- LaMgAl₁₁O₁₉ (lanthanum magnesium hexaaluminate) (P6₃mc): an estimate of Ce³⁺'s light (r2SCAN+U ΔSCF and a learned potential's force constants, scaled to measurement) estimated photon energy of 5d → 4f emission from trivalent cerium 3.98 eV
- Ca1 F6 Ge1 (R3̄): an estimate of Ce³⁺'s light (r2SCAN+U ΔSCF and a learned potential's force constants, scaled to measurement) estimated photon energy of 5d → 4f emission from trivalent cerium 4.39 eV
- Cs1 La1 P2 S6 (P2₁/c): an estimate of Ce³⁺'s light (r2SCAN+U ΔSCF and a learned potential's force constants, scaled to measurement) estimated photon energy of 5d → 4f emission from trivalent cerium 3.22 eV
- Gd3YO6 (R-3): an estimate of Ce³⁺'s light (r2SCAN+U ΔSCF and a learned potential's force constants, scaled to measurement) estimated photon energy of 5d → 4f emission from trivalent cerium 2.86 eV
- F2 S1 Sr2 (P3̄m1): an estimate of Ce³⁺'s light (r2SCAN+U ΔSCF and a learned potential's force constants, scaled to measurement) estimated photon energy of 5d → 4f emission from trivalent cerium 3.21 eV
- Ba1 O9 Te4 (C2/c): an estimate of Ce³⁺'s light (PBEsol ΔSCF and a learned potential's force constants, scaled to measurement) estimated photon energy of 5d → 4f emission from trivalent cerium 3.11 eV
- Gd2 O4 Sr1 (Pnma): an estimate of Ce³⁺'s light (PBEsol ΔSCF and a learned potential's force constants, scaled to measurement) estimated photon energy of 5d → 4f emission from trivalent cerium 2.35 eV
- KSr2Si4O10F (P21/c): an estimate of Ce³⁺'s light (r2SCAN+U ΔSCF and a learned potential's force constants, scaled to measurement) estimated photon energy of 5d → 4f emission from trivalent cerium 3.62 eV
- I4 Li1 Y1 (P2/m): an estimate of Ce³⁺'s light (r2SCAN+U ΔSCF and a learned potential's force constants, scaled to measurement) estimated photon energy of 5d → 4f emission from trivalent cerium 2.53 eV
- SrLu₂O₄ (strontium lutetium oxide) (Pnma), site: Sr: an estimate of Ce³⁺'s light (r2SCAN+U ΔSCF and a learned potential's force constants, scaled to measurement) estimated photon energy of 5d → 4f emission from trivalent cerium 2.74 eV
- O7 Si2 Sr1 Zr1 (P2₁/c): an estimate of Ce³⁺'s light (r2SCAN+U ΔSCF and a learned potential's force constants, scaled to measurement) estimated photon energy of 5d → 4f emission from trivalent cerium 3.98 eV
- Ba2 O11 P2 Se1 Zn2 (P2₁/c): an estimate of Ce³⁺'s light (r2SCAN+U ΔSCF and a learned potential's force constants, scaled to measurement) estimated photon energy of 5d → 4f emission from trivalent cerium 3.92 eV
- CF-type monocalcium aluminate: an estimate of Ce³⁺'s light (r2SCAN+U ΔSCF and a learned potential's force constants, scaled to measurement) estimated photon energy of 5d → 4f emission from trivalent cerium 2.29 eV
- La1 N5 Si3 (P2₁2₁2₁): an estimate of Ce³⁺'s light (r2SCAN+U ΔSCF and a learned potential's force constants, scaled to measurement) estimated photon energy of 5d → 4f emission from trivalent cerium 3.07 eV
- C2 Gd1 K1 O6 (C2/c): an estimate of Ce³⁺'s light (PBEsol ΔSCF and a learned potential's force constants, scaled to measurement) estimated photon energy of 5d → 4f emission from trivalent cerium 3.12 eV
- Al1 Gd3 O6 (Cmc2₁): an estimate of Ce³⁺'s light (PBEsol ΔSCF and a learned potential's force constants, scaled to measurement) estimated photon energy of 5d → 4f emission from trivalent cerium 2.74 eV
- I2 O1 Sr2 (Ibam): an estimate of Ce³⁺'s light (PBEsol ΔSCF and a learned potential's force constants, scaled to measurement) estimated photon energy of 5d → 4f emission from trivalent cerium 2.85 eV
- gadolinium gallium garnet (Gd₃Ga₅O₁₂): an estimate of Ce³⁺'s light (PBEsol ΔSCF and a learned potential's force constants, scaled to measurement) estimated photon energy of 5d → 4f emission from trivalent cerium 2.56 eV
- As2 Ba2 O11 Te1 Zn2 (P2₁/c): an estimate of Ce³⁺'s light (r2SCAN+U ΔSCF and a learned potential's force constants, scaled to measurement) estimated photon energy of 5d → 4f emission from trivalent cerium 3.73 eV
- fresnoite (Ba₂TiSi₂O₈): an estimate of Ce³⁺'s light (r2SCAN+U ΔSCF and a learned potential's force constants, scaled to measurement) estimated photon energy of 5d → 4f emission from trivalent cerium 3.31 eV